When trigonal BaMg2Sb2 (space group No. 164) (at 3 GPa) is calculated with DFT-PBEsol, the unit-cell parameter a is 4.664 Å, the lattice parameter c is 7.863 Å, the ρ_calc is 4.814 g/cm3, the ⟨dNN⟩ is 2.946 Å, the shortest bond length from Ba to its first coordination sphere is 3.392 Å and the maximum distance from Ba to its first-shell neighbors is 3.392 Å. In experiments on BaMg2Sb2 (Al2CaSi2 type, P-3m1) at ambient pressure, the density is 4.47 g/cm³ (X-ray density). In experiments on BaMg2Sb2 (P-3m1) at ambient pressure, a = 4.77, c = 8.1 Å (diffraction).

When NbCo2Ga (space group P4/mmm) is calculated with MACE-MPA-0 (machine-learned potential), the C44 is 82.33 GPa, the VRH Poisson's ratio is 0.331, the polycrystalline longitudinal sound velocity is 5.572 km/s, the transverse sound velocity vt of the polycrystalline aggregate is 2.800 km/s and the elastic Debye temperature θD is 396.1 K.